iron trigallide (space group P42/mnm, #136), +2.4% (001) biaxial strain by PET-OMat-S (machine-learned potential) → average volume per atom 16 Å³/atom; vs experiment: unstrained FeGa3 (P42/mnm): volume = 16.12 Å³/atom (diffraction)
boron suboxide (space group R-3m, #166) by DFT-r2SCAN → average volume per atom 7 Å³/atom; vs experiment: volume = 7.37 Å³/atom (diffraction)